Simulation summary

Task: estimate the DFT-PBE result for half-Heusler HoNiSb.
Answer: formation energy from the elements -0.9 eV/atom

As measured, CaSe (Fm-3m) has a formation enthalpy of -368.2 kJ/mol, or -1.908 eV/atom (single crystal, 298 K).
Task: estimate the PET-MAD (a learned potential that was trained on r²SCAN), at its own relaxed structure and not DFT's result for NaCl-type calcium selenide.
Answer: formation energy from the elements -2.3 eV/atom

When CoTiO3 (R-3) is measured, the formation enthalpy is -1207 kJ/mol (298 K).
Task: estimate the DFT-HSE06 result for ilmenite-type cobalt titanate.
Answer: formation energy from the elements -2.5 eV/atom

In experiments on K2Se (Fm-3m), the formation enthalpy is -394 kJ/mol, or -1.36 eV/atom (298 K, thermochemical tables).
Task: estimate the AM05 result for antifluorite potassium selenide [Fm3̄m].
Answer: formation energy from the elements -1.1 eV/atom

In the lab, As2Te3 (C2/m) shows a formation enthalpy of -9 kcal/mol, or -0.078 eV/atom (298 K).
Q: What does optB88-vdW give for α-arsenic telluride?
A: The formation energy from the elements is 0.0 eV/atom.

Q: What does MS2 give for O'3-sodium nickel oxide [C2/m]?
A: The formation energy from the elements is -1.4 eV/atom.

Task: estimate the r²SCAN+D3 result for orthorhombic BaHgS₂ [Pmc2₁].
Answer: formation energy from the elements -1.4 eV/atom

Task: estimate the BEEF-vdW result for Heusler Ru2MnSi [Fm-3m].
Answer: formation energy from the elements -0.5 eV/atom

Q: What does revPBE give for columbite manganese niobate?
A: The formation energy from the elements is -2.3 eV/atom.

Q: What does DFT (LDA) give for orthorhombic Sr₂SnSe₅ [P2₁2₁2]?
A: The formation energy from the elements is -1.2 eV/atom.

Task: estimate the r²SCAN+rVV10, corrected for spin-orbit coupling result for double perovskite cesium sodium bismuth chloride.
Answer: formation energy from the elements -1.9 eV/atom

Q: What does LAK give for tetragonal thorium oxyselenide [P4/nmm]?
A: The formation energy from the elements is -3.2 eV/atom.

Experimentally, Li3N (P6/mmm) has a formation enthalpy of -164.8 kJ/mol (hexagonal, 298 K).
Q: What does AM05 give for Li3N [P6/mmm]?
A: The formation energy from the elements is -0.3 eV/atom.

Measurements on Ni2HfAl (Fm-3m) find a formation enthalpy of -0.6032 eV/atom (high-temperature direct synthesis calorimetry).
Q: What does HSEsol give for L21 Ni₂HfAl?
A: The formation energy from the elements is -0.7 eV/atom.

Experimentally, HoIr (Pm-3m) has a formation enthalpy of -161 kJ/mol (298 K, high temperature calorimetry).
Q: What does PBE+D3 give for HoIr [Pm-3m]?
A: The formation energy from the elements is -0.8 eV/atom.

As measured, PtGe (Pnma) has a formation enthalpy of -90.79 kJ/mol, or -0.4705 eV/atom (direct synthesis calorimetry).
Q: What does HSE06+D3 give for orthorhombic platinum monogermanide?
A: The formation energy from the elements is -0.6 eV/atom.

Task: estimate the r²SCAN, corrected for spin-orbit coupling result for orthorhombic yttrium tritelluride [Cmcm].
Answer: formation energy from the elements -1.1 eV/atom

Q: What does revPBE give for A15 vanadium-gallium?
A: The formation energy from the elements is -0.2 eV/atom.

Task: estimate the SCAN result for MoSi2-type OsAl₂.
Answer: formation energy from the elements -0.7 eV/atom

Task: estimate the DFT-PBEsol result for rhombohedral NaInSe₂ [R3̄m].
Answer: formation energy from the elements -0.8 eV/atom

Experiment gives MnB (Pnma) a formation enthalpy of -75.3 kJ/mol (298 K).
Q: What does BLYP give for β-manganese monoboride?
A: The formation energy from the elements is -0.4 eV/atom.

Task: estimate the r²SCAN-L result for Cs2CdGe3Se8 [P212121].
Answer: formation energy from the elements -0.7 eV/atom

Q: What does r²SCAN+D3 give for trigonal SrBi₂O₆ [P3̄1m]?
A: The formation energy from the elements is -1.5 eV/atom.

Experiment gives Zn3As2 (P42/nmc) a formation enthalpy of -136 kJ/mol.
Q: What does SCAN give for Zn3As2 [P42/nmc]?
A: The formation energy from the elements is -0.2 eV/atom.

Q: What does r²SCAN+D3 give for RbOs2O6 [Fd-3m]?
A: The formation energy from the elements is -1.3 eV/atom.

Q: What does DFT-PBEsol give for half-Heusler ZrCoSb [F-43m]?
A: The formation energy from the elements is -0.8 eV/atom.

Task: estimate the vdW-DF3-opt2 result for triclinic K₂Au₂SnS₄ [P1̄].
Answer: formation energy from the elements -0.7 eV/atom

Q: What does HSE06, corrected for spin-orbit coupling give for honeycomb sodium iridate?
A: The formation energy from the elements is -1.2 eV/atom.

Q: What does DFT-PBEsol give for Cs2Ba3(P2O7)2 [P212121]?
A: The formation energy from the elements is -2.7 eV/atom.

Experiment gives GaN (P63mc) a formation enthalpy of -160 kJ/mol.
Task: estimate the PET-OMATPES (a learned potential that was trained on r²SCAN), at its own relaxed structure and not DFT's result for wurtzite gallium nitride.
Answer: formation energy from the elements -0.6 eV/atom

Task: estimate the vdW-DF3-opt2 result for rocksalt uranium monoxide.
Answer: formation energy from the elements -2.4 eV/atom

In experiments on V2C (β, hexagonal, P63/mmc), the formation enthalpy is -147.4 kJ/mol (298 K).
Task: estimate the r²SCAN+rVV10 result for α-divanadium carbide.
Answer: formation energy from the elements -0.6 eV/atom